Computed values

We ran PBEsol on D019 Fe3Ge in P63/mmc and found that its density of states within about 0.4 eV of the Fermi energy is 0.862 states/eV per atom, its spin polarization P close to the Fermi level is -22.10 % and its largest local magnetic moment (spin contribution) is 2.109 μB. Experiment gives it an ordered moment of 2 μB (hexagonal kagome, Mn3Sn type, for Fe).